1. Al5B2P7 in R3m, #160: DFT (r2SCAN) effective mass of electrons 0.37 mₑ
2. GeHfO3 in Pm-3m, #221: WC atomic volume 14 A^3/atom
3. Ba2SrTi3O9 in Amm2: MACE-MPA-0+D3(BJ) (machine-learned potential) (remark: without LO-TO splitting) ω_max(Γ) 787 1/cm
4. Zn2SSe in P4/mmm, #123: DFT-PBE DOS within ~0.2 eV of E_F 0.204 states/eV per atom
5. lead bromide PbBr2 in Pnma, #62, +2% uniaxial strain along [100], other dimensions held: HSE06@PBE calculated band gap 3.3 eV
6. As2Sb2SeTe5 in Pm: hybrid DFT (HSE06) (remark: doubtful: the step to a band edge, which was taken from another method's bands, may not hold here) calculated band gap 0.3 eV
7. barium strontium hafnium oxide BaSrHf2O6 in P4/mmm, #123, -1.5% biaxial strain in the (110) plane: DFT-PBEsol unit-cell parameter a 4.116 angstrom, c-axis lattice parameter 8.125 angstrom, volumetric mass density 8.182 g/cm³, average nearest-neighbor distance 2.203 angstrom, minimum first-shell coordination distance d_min of Ba 2.873 angstrom, longest Ba bond length in the first coordination shell 2.947 angstrom
8. lanthanum scandium oxide LaScO3 in P3m1, #156, at 4.5 GPa: DFT (LDA) calculated band gap 3.5 eV [measured: LaScO3 (Pnma) at ambient pressure: band gap = 6.0 eV (onset of optical conductivity)]
9. Ba2AgAuP2 in P-6m2: DFT-PBE (remark: doubtful) DOS within ~0.2 eV of E_F 0.067 states/eV per atom
10. lanthanum zinc silicide LaZn3Si2 in P6/mmm, #191: PBE+rVV10L atomic volume 18 A^3/atom
11. niobium vanadium carbide NbVC2 in R3m, #160: DFT-PBEsol volumetric mass density 5.609 g/cm³, average nearest-neighbor distance 1.971 angstrom, unit-cell parameter a 3.277 angstrom, c-axis lattice parameter 16.03 angstrom, average V-site bond length (4 nearest neighbors) 1.949 angstrom
12. SmNi3Ga2 in P-62m: DFT-PBE ΔH_f -0.5 eV atom⁻¹
13. Hf2ZrTiN4 in Pmm2, +2% biaxial strain in the (001) plane: DFT-PBE unit-cell parameter a 3.248 angstrom, cell length b 4.583 angstrom, c-axis lattice parameter 6.271 angstrom, volumetric mass density 9.822 g/cm³, average nearest-neighbor distance 2.238 angstrom, minimum first-shell coordination distance d_min of N 2.201 angstrom
14. titanium vanadium oxide TiVO4 in Cmmm, #65: DFT-PBEsol volumetric mass density 4.488 g/cm³, average nearest-neighbor distance 1.920 angstrom, unit-cell parameter a 6.441 angstrom, cell length b 6.502 angstrom, c-axis lattice parameter 2.877 angstrom, average Ti-site bond length (6 nearest neighbors) 1.951 angstrom
15. HfZr4N5 in I4/m, +1.2% biaxial strain in the (100) plane: DFT-PBE atomic volume 12 A^3/atom
16. HfSSe in P3m1, #156: rVV10 atomic volume 24 A^3/atom
17. molybdenum tungsten sulfide MoWS6 in P4mm, #99: PET-MAD-S 1.6 (machine-learned potential) (remark: doubtful: it relaxed to a cell whose proportions differ from the given one's by over 8%) atomic volume 28 A^3/atom
18. bcc Cr: optB88-vdW (remark: doubtful) calculated band gap 0.0 eV [measured: band gap = 0 eV (a metal, no gap)]
19. Ag4SbAs in P4mm, #99: PBE+D3(BJ) DOS within ~0.2 eV of E_F 0.419 states/eV per atom
20. tin zinc selenide SnZnSe2 in P4/mmm, #123: DFT (LDA) atomic volume 20 A^3/atom
21. Al2AsSb in R3m, #160, +1.5% shear strain between [1-100] and [0001]: DFT (LDA) lowest zone-centre optic mode frequency (negative when imaginary) 56.35 1/cm
22. Cd4Zn2S5Te in P3m1, #156: PET-OMAD-S (machine-learned potential) bulk modulus K 59 GPa
23. Ag2CdIn in Pmm2: DFT-PBE transverse sound velocity v_t of the polycrystalline aggregate 1.496 km s⁻¹, Debye temperature from elastic constants 184.1 K
24. cubic CaTiO3: PBEsol0 calculated band gap 4.0 eV [measured: CaTiO3 (Pnma): band gap = 3.6 eV (approximate)]